Calculated properties

Crystal  Space group  Method  Remark  Result  experiment
BaCdSb2  I4/mmm, No. 139  r²SCAN+rVV10  -  enthalpy of formation -0.8 eV atom⁻¹  -
Y3CoSn3  C2/m  r2SCAN meta-GGA  -  avg. Bader charge (Y) 1.56 e; avg. Bader charge (Co) -0.69 e; avg. Bader charge (Sn) -1.33 e  -
EuRh2Ge2  I4/mmm  r2SCAN meta-GGA  -  V/N 18 Å^3/atom  -
Y2Ir3PtAl4  P-4m2  r2SCAN meta-GGA  metallic, and in good metals electrons carry most of the heat  K/μ 3.39; longitudinal sound velocity 4.62 km s⁻¹; transverse sound velocity 2.13 km s⁻¹; mean sound velocity v_m 2.40 km s⁻¹; Debye temperature (Θ_D) 273 K; κ_L,min 0.72 W m-1 K-1  -
CsMgRuCl6  P312, No. 149  r²SCAN+rVV10  -  energy above hull (E_hull) 52 meV atom⁻¹; atomization energy per atom 3.53 eV atom⁻¹; theoretical density 2.93 g/cm^3  -
ordered Ca3As1.5P0.5  P21/c, No. 14  HSE06 hybrid DFT  -  calculated minimum direct band gap 1.73 eV; calculated electronic band gap E_g with SOC included 1.71 eV  -
MgPd2Ga8  C2/m, No. 12  r2SCAN meta-GGA  -  unscreened intraband plasma energy 5.05 eV; lowest bare plasma energy over all polarisations 4.10 eV; lowest-energy plasmon 13.50 eV; −ε′/ε″ (633 nm) 0.46; solar absorptivity of the opaque material 27 %; visible light transmittance of a 10 nm film 14 %  -
WMo2O6  P42/mnm, No. 136  r²SCAN+U shifted to the HSE06 gap  -  refractive index extrapolated to infinite wavelength 2.67; optical permittivity ε_opt 7.14; n(589 nm) 3.45; long-wavelength birefringence 0.045; birefringence Δn at 589 nm 0.166; direct absorption onset at α = 1 μm⁻¹ 1.75 eV  -
Na2CrH5  Pnma, No. 62  r2SCAN meta-GGA  -  average spin moment per Cr atom including induced moments 2.98 μ_B  -
Mn3SnO8  P2, No. 3  r²SCAN+U  -  occupation n_2p per O atom 4.9; centre of gravity of the occupied O 2p states with respect to the top of the valence band -2.93 eV  -
ScTaPd14  P4/mmm, No. 123  r2SCAN meta-GGA  -  Fermi-level density of states 0.88 per eV per atom  -
Sr2BiAlSe5  Cmc21  r²SCAN+rVV10  -  mean Bader basin volume V_Bader of Sr 19.4 Å3; mean Bader basin volume V_Bader of Bi 23.6 Å3; mean Bader basin volume V_Bader of Al 6.4 Å3; mean Bader basin volume V_Bader of Se 35.3 Å3  -
SrZn(SeO3)2  P21/c, No. 14  r2SCAN meta-GGA  -  NN Se–O separation 1.67 angstrom; NN Zn–O separation 1.93 angstrom; NN Sr–O separation 2.48 angstrom  -
La3GdO4Br4  P4mm  r2SCAN meta-GGA  -  calculated band gap 4.1 eV  -
La4InN  Cmcm, No. 63  r2SCAN meta-GGA  -  Drude plasma energy ħΩ_p 2.60 eV; rms band velocity at the Fermi level 3.18 ×10⁵ m/s; interconnect figure of merit ρλ 24.2 ×10⁻¹⁶ Ω m²; minimum plasma frequency 1.84 eV; maximum Drude plasma frequency 3.49 eV; ρ_0λ along the best axis 13.8 ×10⁻¹⁶ Ω m²  -
CaMg3Ta2N6  C2/m  r²SCAN shifted to the HSE06 gap  -  refractive index extrapolated to infinite wavelength 2.65; optical permittivity ε_opt 7.02; n(589 nm) 2.89; long-wavelength birefringence 0.244; birefringence Δn at 589 nm 0.377; direct absorption onset at α = 1 μm⁻¹ 2.45 eV  -
BiO(IO3)  Pca21  r²SCAN+rVV10 shifted to the HSE06 gap  -  direct absorption onset at α = 1 μm⁻¹ 3.86 eV; calculated offset of the absorption onset above the band gap 0.32 eV; direct absorption onset at α = 10 μm⁻¹ 4.51 eV; direct contribution to the absorption coefficient at 589 nm 0.00 per μm; ideal solar cell efficiency η (thickness L = 0.5 μm, direct absorption) 0.1 %  -
Na3Ti2O2(PO4)2F  Fmm2, No. 42  r2SCAN meta-GGA  -  mean Bader basin volume V_Bader of Na 8.8 Å3; mean Bader basin volume V_Bader of Ti 7.1 Å3; mean Bader basin volume V_Bader of P 2.7 Å3; mean Bader basin volume V_Bader of O 15.8 Å3; mean Bader basin volume V_Bader of F 12.1 Å3  -
GdMgPt  P-62m, No. 189  r2SCAN meta-GGA  -  V/N 22 Å^3/atom  volume = 21.44 Å³/atom (diffraction)
ErMn2O5  Pbam, No. 55  r²SCAN+U  -  avg. Bader charge (Er) 2.25 e; avg. Bader charge (Mn) 1.91 e; avg. Bader charge (O) -1.21 e  -
MgMnF6  R-3  HSE06 hybrid DFT  -  calculated minimum direct band gap 5.19 eV  -
ScAg8In2  C2/m  r2SCAN meta-GGA  -  enthalpy of formation -0.1 eV atom⁻¹  -
La2NiGeO6  P21/c, No. 14  r²SCAN+U  -  Ni NQCC (absolute value) 0.487 MHz; highest Ni NQR frequency 0.281 MHz; Ge-site V_zz -0.42 ×10²¹ V/m²; (V_xx − V_yy)/V_zz at the Ge site 0.50; Ge NQCC (absolute value) 1.97 MHz; highest Ge NQR frequency 0.322 MHz  -
C14 YRu2  -  r2SCAN meta-GGA  -  small-sphere absorption in water over the 400–700 nm range 11 μm²/μm³; small-sphere absorption in water over the 700–1350 nm range 3.2 μm²/μm³  -
Li8Sb2Se  Immm, No. 71  r2SCAN meta-GGA  -  m_e*[001] 0.31 mₑ; electron effective mass along a 0.41 mₑ; electron effective mass along b 0.90 mₑ  -
Tl3Tb2DySe6  C2/m, No. 12  r²SCAN+rVV10  -  NN Dy–Se separation 2.86 angstrom; NN Tb–Se separation 2.87 angstrom; NN Tl–Se separation 3.28 angstrom  -
Heusler Co2ZrSn  -  r2SCAN meta-GGA  -  occupation n_5p per Sn atom 3.1; mean energy of the filled tin 5p states measured from the Fermi level -3.73 eV  -
Pd2AgTe  Fm-3m, No. 225  r2SCAN meta-GGA  -  modulus of rigidity (G) 23.7 GPa; Young modulus 67.0 GPa; Poisson ratio (ν) 0.41; theoretical density 10.5 g/cm^3; bulk modulus of elasticity 123 GPa; universal anisotropy index A^U 2.8  -
SrLaIn  P63/mmc, No. 194  r2SCAN meta-GGA  -  Sr-site V_zz 1.43 ×10²¹ V/m²; (V_xx − V_yy)/V_zz at the Sr site 0.00; Sr NQCC (absolute value) 10.6 MHz; highest Sr NQR frequency 1.76 MHz; La-site V_zz -3.85 ×10²¹ V/m²; (V_xx − V_yy)/V_zz at the La site 0.00  -
Cs2YP2S7  C2  r²SCAN+rVV10  -  avg. Bader charge (Cs) 0.83 e; avg. Bader charge (Y) 2.06 e; avg. Bader charge (P) 1.50 e; avg. Bader charge (S) -0.96 e  -
SrCa2Cu2Si2  R-3m  r2SCAN meta-GGA  -  mean imaginary dielectric constant ε₂ due to interband transitions at wavelengths of 800 to 2500 nm 9.4  -
LaRhTe  F-43m  HSE06 hybrid DFT  -  calculated minimum direct band gap 1.51 eV; calculated electronic band gap E_g with SOC included 1.17 eV; calculated lowest direct bandgap including spin-orbit interaction 1.38 eV  -